Compound	Symmetry	System	Theory	Remark	Result	lab value
InKS2	C2/c, no. 15	(110) slab, against: water	band alignment (HSE06, as a correction to r2SCAN+rVV10)	a learned potential puts a cut that couldn't be used 0.09 J/m² lower	margin for making hydrogen at pH 7 by HSE06 1.13 eV; margin for making oxygen at pH 7 by HSE06 0.96 eV; limiting margin for splitting neutral water by HSE06 at the most stable face 0.96 eV	-
As2SiTe4	P4_2/m, no. 84	(210) slab	r2SCAN+rVV10	-	surface energy 0.34 J/m2	-
Br6Ca2Sn	R-3m, no. 166	-	HISS	-	calculated band gap by HISS 3.29 eV; calculated excess of the least direct gap over the band gap by HISS 0.23 eV	-
AgF4Li	Cmc2_1, no. 36	-	r2SCAN+rVV10	-	volume 12.1 Å³/atom	-
GdLa3O24W6	P1, no. 1	-	HSEsol	-	volume 14.5 Å³/atom	-
CoGeIr	Pnma, no. 62	-	DFT-r2SCAN	-	volume 13.1 Å³/atom	-
B3Ba3BrO9Pb2	C222_1, no. 20	(110) slab	band alignment in G0W0 (on r2SCAN's bands)	from the mean of two faces 1.0 eV apart	ionisation energy by G0W0 at the most stable face 5.89 eV; electron affinity by G0W0 0.62 eV	-
AlO3Pm	Pnma, no. 62	-	r2SCAN, harmonic	-	lowest optical phonon at Γ (negative if imaginary) by r2SCAN 60 cm⁻¹; highest phonon at Γ without the LO shift by r2SCAN 768 cm⁻¹; lowest phonon among the waves that double the cell (negative if imaginary) by r2SCAN 55 cm⁻¹; most imaginary phonon (negative, or 0 if there is none) by r2SCAN 0 cm⁻¹; top of the phonon spectrum by r2SCAN 768 cm⁻¹; mean phonon frequency by r2SCAN 390 cm⁻¹	-
KSrPtRuO6	P21/m	-	DFT-HSE06	-	calculated band gap 2.29 eV	-
La6WO12	R-3	-	DFT-r2SCAN	-	density 6.59 g/cm³; energy above competing phases -14 meV/atom; cohesive energy 6.96 eV/atom	-
Ta4C3	P63/mmc	-	DFT-r2SCAN	-	volume 12.4 Å³/atom	-
As14Be13MgSr7	P3, no. 143	-	DFT-r2SCAN	-	density 4.37 g/cm³; energy above competing phases 28 meV/atom; cohesive energy 3.71 eV/atom	-
BInPd8	P-31m, no. 162	-	DFT-r2SCAN	-	bulk modulus 170 GPa	-
LaAl3Te6	P4/ncc	-	r2SCAN+rVV10	-	magnetic moment 0.00 μB/atom	-
AlNa3Te3	Cmc2_1, no. 36	-	r2SCAN+rVV10	-	density 3.51 g/cm³; cohesive energy 3.02 eV/atom	-
Be3Pd4Si	Fd-3m, no. 227	-	DFT-r2SCAN	-	magnetic moment 0.00 μB/atom	-
Al3MnSc2	R-3m, no. 166	(21-31) slab	DFT-r2SCAN	-	work function 3.72 eV	-
TiGe23N32	C2/m	-	r2SCANh	-	volume 9.8 Å³/atom	-
ZrGe8Si3Se24	P1	-	r2SCAN+rVV10	-	formation energy -0.42 eV/atom	-
vanadium dioxide (VO2)	C2/c, no. 15	-	r2SCAN+U	-	bulk modulus 102 GPa	VO2 (monoclinic M1, P21/c): bulk modulus = 194 GPa (single crystal, 300 K, single-crystal XRD equation of state)
Al2CaN2O	Cmc2_1, no. 36	(100) slab	DFT-r2SCAN	-	surface energy 1.36 J/m2	-
Hg2InNaS4	I-42m, no. 121	-	r2SCAN+rVV10	-	binding energy of a hydrogen-like donor 11.6 meV; orbital radius of a hydrogen-like donor 45.0 Å; static permittivity that screens a point charge 13.8	-
Al2HfS4	P63/mmc	-	r2SCAN+D4	-	bulk modulus 45 GPa	-
ordered Mg0.3Zn0.7F2	P2/m, no. 10	-	DFT-r2SCAN	-	calculated band gap 4.52 eV	-